Calculated properties

- ZnS<sub>1−x</sub>O<sub>x</sub> (x = 0.031) in #216, random mixed crystal: r2SCAN meta-GGA cell volume per atom 19.3 Å³/atom
- Chevrel phase HoMo<sub>6</sub>Se<sub>8</sub>: r2SCAN meta-GGA cell volume per atom 20.5 Å³/atom
- BiFe<sub>x</sub>Al<sub>1−x</sub>O<sub>3</sub> (x = 0.125) in #161, random mixed crystal: r²SCAN+U cell volume per atom 11.3 Å³/atom
- YZr<sub>2</sub>N<sub>3</sub> in #139: r2SCAN meta-GGA cell volume per atom 12.8 Å³/atom
- Sc<sub>4</sub>SbTe<sub>4</sub> in #12: r²SCAN+rVV10 cell volume per atom 27.5 Å³/atom
- Tl<sub>2</sub>(SeO<sub>3</sub>)<sub>3</sub> in #14: r²SCAN+rVV10 cell volume per atom 15.2 Å³/atom; vs experiment: volume 15.23 Å³/atom (120 K, diffraction)
- IrAl0.5Sc0.5 in Pm-3m, random alloy: r2SCAN meta-GGA cell volume per atom 14.9 Å³/atom
- Cd0.367Mg0.633CN2 in R-3m, random alloy: r2SCAN meta-GGA cell volume per atom 11.7 Å³/atom
- BaMo<sub>x</sub>Sn<sub>1−x</sub>O<sub>3</sub> (x = 0.25) in #221, random mixed crystal: r²SCAN+U cell volume per atom 14.0 Å³/atom
- Y<sub>5.333</sub>In<sub>0.667</sub>WO<sub>12</sub> in #148, random mixed crystal: r2SCAN meta-GGA cell volume per atom 13.4 Å³/atom
- Ag<sub>3</sub>NiBr<sub>8</sub> in #12: r²SCAN+U+rVV10 cell volume per atom 26.4 Å³/atom
- SmBrClF in R3m: r²SCAN+rVV10 cell volume per atom 23.4 Å³/atom
- Cd<sub>3</sub>ZnTe<sub>4</sub> in #121: r²SCAN+rVV10 cell volume per atom 32.8 Å³/atom
- belloite (Cu(OH)Cl): r²SCAN+rVV10 cell volume per atom 12.5 Å³/atom; vs experiment: volume 12.85 Å³/atom (diffraction)
- Re<sub>1−x</sub>Hf<sub>x</sub> (x = 0.5) in #194, random mixed crystal: r2SCAN meta-GGA (remark: The cell didn't keep the structure that is given, since the atoms of one kind of site moved 0.43 Å together, its atoms lie 0.41 Å (rms) from their sites and it was strained by 11%, so its values are those of a distorted form) cell volume per atom 17.5 Å³/atom
- Nb<sub>x</sub>Al<sub>1−x</sub>B<sub>2</sub> (x = 0.5) in #191, random mixed crystal: r2SCAN meta-GGA cell volume per atom 8.9 Å³/atom
- BaSr<sub>3</sub>Pd in #36: r²SCAN+rVV10 cell volume per atom 47.1 Å³/atom
- B0.75Ga0.25N in P63/mmc, random alloy: r²SCAN+rVV10 (remark: The cell didn't keep the structure that is given, since its atoms moved up to 1.3 Å from their sites, so its values are those of a distorted form) cell volume per atom 10.0 Å³/atom
- delafossite CuScO<sub>2</sub> in #166: r2SCAN meta-GGA cell volume per atom 12.7 Å³/atom; vs experiment: volume 12.75 Å³/atom (diffraction)
- Ca<sub>2</sub>SeCl<sub>2</sub> in #166: r²SCAN+rVV10 cell volume per atom 26.9 Å³/atom
- beta1-NiZn in #123: r2SCAN meta-GGA cell volume per atom 11.6 Å³/atom; vs experiment: volume 12.19 Å³/atom (diffraction)
- Ga1.5Rh0.5Se3 in Cc, random alloy: r2SCAN meta-GGA (remark: The cell didn't keep the structure that is given, since its atoms moved up to 1.0 Å from their sites, so its values are those of a distorted form) cell volume per atom 24.5 Å³/atom
- TlTiSbO<sub>4</sub> in #11: r²SCAN+rVV10 cell volume per atom 17.5 Å³/atom
- CuIn<sub>x</sub>Sc<sub>1−x</sub>O<sub>2</sub> (x = 0.1) in #166, random mixed crystal: r2SCAN meta-GGA cell volume per atom 12.8 Å³/atom
- Ag<sub>2</sub>CoF<sub>6</sub> in #136: r2SCAN meta-GGA cell volume per atom 13.8 Å³/atom
- Mg<sub>x</sub>Y<sub>1−x</sub>S (x = 0.233) in #225, random mixed crystal: r2SCAN meta-GGA cell volume per atom 20.5 Å³/atom
- Ta0.25Nb0.75 in Im-3m, random alloy: r2SCAN meta-GGA cell volume per atom 18.0 Å³/atom
- Pd0.733Zn0.267Cu in Pm-3m, random alloy: r2SCAN meta-GGA (remark: The cell didn't keep the structure that is given, since its atoms lie 0.32 Å (rms) from their sites and it was strained by 10%, so its values are those of a distorted form) cell volume per atom 13.0 Å³/atom
- Nb<sub>x</sub>Ti<sub>1−x</sub>NiP (x = 0.5) in #62, random mixed crystal: r2SCAN meta-GGA cell volume per atom 12.6 Å³/atom
- Co<sub>2</sub>Fe<sub>0.25</sub>Ti<sub>0.75</sub>Ga in #225, random mixed crystal: r2SCAN meta-GGA cell volume per atom 12.0 Å³/atom
- InAlN<sub>2</sub> in #33: r2SCAN meta-GGA cell volume per atom 12.7 Å³/atom
- Pt<sub>2</sub>Si<sub>2.25</sub>Sn<sub>0.75</sub> in #194, random mixed crystal: r2SCAN meta-GGA (remark: The cell didn't keep the structure that is given, since its atoms lie 0.34 Å (rms) from their sites, so its values are those of a distorted form) cell volume per atom 17.5 Å³/atom